First-principles data

Q: What does HSE06 give for trigonal Y2O2S?
A: The theoretical bandgap energy is 4.14 eV.
Experimentally, it has a band gap of 4.8 eV.

Q: What does r2SCAN give for Pr2IrSi3 (space group P6/mmm) (remark: 4f levels left out)?
A: The theoretical bandgap energy is 0.00 eV.

Q: What does r2SCAN give for Al2S3 (space group R-3c)?
A: The theoretical bandgap energy is 2.88 eV.
In experiments on Al2S3 (P61), the band gap is 4.1 eV.

Q: What does HSE06 give for ordered CaSe0.2S0.8 (space group I4/mmm)?
A: The theoretical bandgap energy is 3.25 eV.

Task: estimate the HSE06 result for SrIrF6 (space group R-3).
Answer: theoretical bandgap energy 2.11 eV

Q: What does G0W0 with spin-orbit coupling give for ordered Hg0.5Cd0.5O (space group C2/m)?
A: The theoretical bandgap energy is 2.03 eV.

Task: estimate the an optimally tuned hybrid with spin-orbit coupling result for Zr3GeO8 (space group I-42m).
Answer: theoretical bandgap energy 6.25 eV

Task: estimate the HSE06 result for Cd2Zn2Te3Se (space group C2).
Answer: theoretical bandgap energy 1.76 eV

Task: estimate the G0W0 with spin-orbit coupling result for Y3ScO6 (space group Ia-3).
Answer: theoretical bandgap energy 5.90 eV

Task: estimate the r2SCAN result for Co8Ir (space group I4/mmm).
Answer: theoretical bandgap energy 0.00 eV

Task: estimate the GW (G0W0@r²SCAN) result for Li2CaSiO4 (space group I-42m).
Answer: theoretical bandgap energy 8.63 eV

Task: estimate the r²SCAN+U+rVV10 result for LiV(HPO4)2 (space group P21212).
Answer: theoretical bandgap energy 1.41 eV

Task: estimate the HSE06 result for Cu5Cr2O10 (space group P-1).
Answer: theoretical bandgap energy 1.54 eV

Q: What does r2SCAN give for Fe3Zn (space group Cmmm)?
A: The theoretical bandgap energy is 0.00 eV.

Task: estimate the HSE06 result for Ca2LaTaO6 (space group Pc).
Answer: theoretical bandgap energy 5.76 eV

Q: What does r²SCAN+U give for TbFeO3 (space group Pnma) (remark: 4f levels left out)?
A: The theoretical bandgap energy is 2.68 eV.

Q: What does HSE06 give for SrZn(CO3)2 (space group R-3)?
A: The theoretical bandgap energy is 6.10 eV.

Q: What does HSE06 give for In4SnO7 (space group Pmn21)?
A: The theoretical bandgap energy is 2.05 eV.

Task: estimate the HSE06 result for Ca2CoIrO6 (space group P21/c).
Answer: theoretical bandgap energy 1.52 eV

Q: What does HSE06 give for Li3FeSi2O7 (space group P63)?
A: The theoretical bandgap energy is 4.09 eV.

Task: estimate the HSE06 result for YCrO3 (space group Pnma).
Answer: theoretical bandgap energy 4.43 eV

Q: What does HSE06 give for orthorhombic Ba2In2O5?
A: The theoretical bandgap energy is 2.19 eV.
Experimentally, Ba2In2O5 (Ima2) has an optical gap of 2.94 eV (at an unstated temperature, by diffuse reflectance spectroscopy, on a polycrystal).

Q: What does HSE06 give for BaAl2H8 (space group R-3m)?
A: The theoretical bandgap energy is 4.84 eV.

Task: estimate the r²SCAN+rVV10 result for Sr3TiO5 (space group Pmmn) (no spin).
Answer: theoretical bandgap energy 3.24 eV